DFT results

compound; space group; case; theory; average volume per atom [A^3/atom]; experimental value
BeSe2TeZn2; #156; -; BEEF-vdW; 23.7; -
PtS; #131; -0.8% (110) biaxial strain; HSE; 18.6; unstrained PtS (P42/mmc): volume = 18.36 Å³/atom (diffraction)
K2Ba2BiSb; P-4m2; -; r²SCAN; 47.8; -
AgCu2; #129; -; AM05; 13.7; -